Q: What does PET-OMat-S (machine-learned potential) give for BaTe3 (space group P-421m)?
A: The incompressibility is 30 GPa.

Task: estimate the PET-OMat-S (machine-learned potential) result for rock-salt CrN (space group Fm-3m) (remark: not the ground state).
Answer: incompressibility 202 GPa
As measured, it has a bulk modulus of 257 GPa (powder, 300 K, synchrotron X-ray diffraction in a large-volume press).

Task: estimate the MACE-MPA-0 (machine-learned potential) result for tetragonal PdO2 (space group I4_1/amd).
Answer: incompressibility 130 GPa

Task: estimate the rVV10 result for trigonal InB5N5Sb (space group P3m1).
Answer: incompressibility 88 GPa

Task: estimate the DFT-PBEsol result for B2 GaRu (space group Pm-3m).
Answer: incompressibility 231 GPa

Task: estimate the SevenNet-l3i5 (machine-learned potential) result for orthorhombic ordered Sn0.125Si0.875 (space group Pmm2).
Answer: incompressibility 74 GPa

Task: estimate the MACE-MPA-0 (machine-learned potential) result for rhombohedral Ge2ZrTiO6 (space group R3m).
Answer: incompressibility 92 GPa

Task: estimate the DFT-PBEsol result for tetragonal ordered Si0.5Sn0.25Ge0.25 (space group P-4m2).
Answer: incompressibility 69 GPa

Q: What does PET-OMat-S (machine-learned potential) give for tetragonal VTa2MoSi8 (space group P4/mmm)?
A: The incompressibility is 180 GPa.

Q: What does DFT-PBEsol give for diamond-cubic Si (external pressure of 8 GPa)?
A: The incompressibility is 126 GPa.
In the lab, Si (cubic, Fd-3m) at ambient pressure shows a bulk modulus of 100 GPa.

Q: What does DFT-PBEsol give for tetragonal YSc4N5 (space group I4/m)?
A: The incompressibility is 200 GPa.

Q: What does PBE+D3(BJ) give for Bi2Te3 (space group R-3m)?
A: The incompressibility is 38 GPa.
Experiment gives it a bulk modulus of 28.1 GPa (powder, equation-of-state fit below 3.2 GPa).